Computed values

[GGA-PBEsol] wurtzite AlAs (P63mc): B_0 = 72 GPa; vs experiment: AlAs (zincblende, F-43m): bulk modulus 74 GPa
[r²SCAN] MoReS2Te2 (Imm2), +1.2% equibiaxial strain in (001): computed bandgap energy = 0.00 eV
[HSE06@PBE] Sb4Se3Te3, isolated sheet: ionization potential (IP) = 5.40 eV
[GGA-PBE] AgCuSn2 (P-6m2): crystal density = 7.880 g/cm³, mean distance to the closest neighbouring atom = 2.693 angstrom, unit-cell edge length a = 4.297 angstrom, lattice parameter c = 10.77 angstrom, ⟨d_NN⟩ (Ag site, 8-fold coordination) = 2.861 angstrom
[TPSS] TiMoCN (R3m): mean density of states in a window of roughly ±0.2 eV centred on E_F = 0.390 states/eV per atom, mean carrier speed at the Fermi energy = 5.271 10⁵ m/s
[GGA-PBE] fluorite-type BaCl2, under uniaxial strain of +0.75% in the [001] direction: crystal density = 3.441 g/cm³, mean distance to the closest neighbouring atom = 3.196 angstrom, shortest Cl nearest-neighbour distance = 3.196 angstrom, distance from Cl to its farthest first-shell neighbor = 3.196 angstrom, avg. transverse strain ε_T = -0.195 %; vs experiment: unstrained BaCl2 (orthorhombic, Pnma): density 3.86 g/cm³ (298 K)
[PBE+D3(BJ)] CsCl-type CsAu, pressure: 8 GPa: mean atomic volume = 27.9 Å^3/atom; vs experiment: CsAu (Pm-3m) at ambient pressure: volume 38.71 Å³/atom (diffraction)
[GGA-PBEsol] ScGaO3 (C2/m), -2% uniaxial strain along [100]: computed bandgap energy = 3.50 eV
[r²SCAN] P2TeSe (R-3m): computed bandgap energy = 0.00 eV
[LDA] K2ClI (R-3m): computed bandgap energy = 3.65 eV
[GGA-PBEsol] β-Sn3N4: B_0 = 114 GPa; vs experiment: Sn3N4 (Fd-3m): bulk modulus 158 GPa (powder, high-pressure X-ray diffraction in argon)
[LAK] K2SnGeCl6 (Pm), +1.5% biaxial strain in (100), no Poisson relaxation: E(ε) − E(0) = 0.890 meV/atom, half-trace of the in-plane stress tensor (compression negative) = 0.421 GPa
[GGA-PBE] zinc-blende GaN (F-43m): B_0 = 171 GPa; vs experiment: GaN (wurtzite, P63mc): bulk modulus 187 GPa (bulk material, high-pressure X-ray diffraction)
[GGA-PBE] Ta3Te2Se (P-6m2) (remark: doubtful: it includes the strain energy of another functional's geometry): ΔE_f = 0.20 eV atom⁻¹
[LDA] WCo3PtNi3 (P-4m2): mean density of states in a window of roughly ±0.2 eV centred on E_F = 1.155 states/eV per atom, spin polarization P close to the Fermi level = -37.07 %, highest spin moment of any atom = 0.827 Bohr magnetons
[PET-OMAD-S (machine-learned potential)] MoZrN2 (P-6m2): mean atomic volume = 10.7 Å^3/atom